Calculated properties

PBE0 gives rock-salt YS in Fm-3m a unit-cell edge length a of 5.502 Å. Experimentally, it has a = 5.466 Å. revPBE+D3 gives tetragonal CsAuCl<sub>3</sub> perovskite in I4/mmm a unit-cell edge length a of 7.496 Å and a lattice constant c of 11.054 Å. Experiment gives CsAuCl3 (I4/mmm) a = 7.49, c = 10.87 Å (tetragonal perovskite superlattice). PET-OMATPES (a learned potential that was trained on r²SCAN), at its own relaxed structure and not DFT's predicts that hexagonal Lu<sub>5</sub>Sn<sub>3</sub> in P6<sub>3</sub>/mcm has a formation energy of -0.8 eV/atom. BEEF-vdW gives orthorhombic GeS<sub>2</sub> a unit-cell edge length a of 11.872 Å, a cell parameter along the b axis of 23.039 Å and a lattice constant c of 7.340 Å. As measured, it has a = 11.66, b = 22.34, c = 6.86 Å (diffraction, on the paper's own axes). HSEsol gives foordite SnNb<sub>2</sub>O<sub>6</sub> a unit-cell edge length a of 16.996 Å, a cell parameter along the b axis of 4.840 Å, a lattice constant c of 5.523 Å and a lattice parameter β of 91.30 deg. In experiments on SnNb2O6 (C2/c), a = 17.12 Å (film, 20 nm, X-ray diffraction, on the paper's own axes). HSE06+D3 gives rock-salt NaCl in Fm-3m a modulus of elasticity in shear (isotropic) of 18.4 GPa, an orientation-averaged Young's modulus of 45.9 GPa, a polycrystalline Poisson's ratio ν of 0.247, an elastic modulus C<sub>11</sub> of 68.5 GPa, an elastic modulus C<sub>12</sub> of 11.1 GPa and an elastic modulus C<sub>13</sub> of 11.1 GPa. Measurements on NaCl (Fm-3m) find a shear modulus of 14.8 GPa (treated as isotropic solid), a Young's modulus of 40.1 GPa, a Poisson's ratio of 0.26 (single crystal, 300 K, isotropic average of handbook single-crystal elastic constants), a C11 of 49.47 GPa (cubic, single crystal, 298 K) and a C12 of 12.6 GPa (single crystal). rVV10 gives cubic MnPd in Pm-3m (remark: in its own antiferromagnetic order) a net magnetic moment μ of 0.0 μB/atom. r²SCANh predicts that orthorhombic perovskite LaGaO<sub>3</sub> has an ε<sub>inf</sub> of 4.41.